First-principles data

## KTaN2 (P4/nmm)
r2SCAN+rVV10 results
computed E_g: 0.4 eV
measured: KTaN2 (Pbca): band gap 2.5 eV (powder, diffuse reflectance)

## Ga16Al15Ge2As31 (R3m)
r2SCANh results
computed E_g: 0.9 eV

## SiOTe (P21/c)
DFT-HSE06 results
computed E_g: 2.4 eV

## WPd (Pmma)
DFT-PBEsol results
computed E_g: 0.0 eV

## Tl₂Ag₇Zn₁₆Al₇Te₃₂ (Cm, No. 8)
HSEsol results
computed E_g: 1.5 eV

## AgIr(SO₄)₂ (C2/m, No. 12)
DFT-r2SCAN results
computed E_g: 2.2 eV

## RbY₂Ti₂TaO₁₀ (P2₁/c, No. 14)
DFT-HSE06 results
computed E_g: 4.7 eV

## Al4TaN5 (P3m1)
DFT-HSE06 results
computed E_g: 0.8 eV

## LaMn3(SeO2F)(SeO3)7 (P1)
DFT-HSE06 results
computed E_g: 2.6 eV

## Y₂(O₂)₃ (P1̄, No. 2)
DFT-r2SCAN results
computed E_g: 3.4 eV

## TlAg6V5F36 (C2/m)
DFT-HSE06 results
computed E_g: 0.8 eV

## Cu5Sb2 (R-3m)
DFT-r2SCAN results
computed E_g: 0.0 eV

## K8Ba8Nb8TeS31 (P1)
HSEsol results
computed E_g: 2.8 eV

## Bi₂O₃ (P1, No. 1)
DFT-HSE06 results
computed E_g: 3.1 eV
measured: Bi2O3 (monoclinic alpha (JCPDS 71-2274), P21/c): band gap 2.79 eV (powder, UV-vis diffuse reflectance)

## BaCuZnPTe (Pnma, No. 62)
HSE06+D3 results
computed E_g: 1.0 eV

## SnSi9 (I-4), start: r²SCAN
GW (G₀W₀@r2SCAN) results
computed E_g: 1.2 eV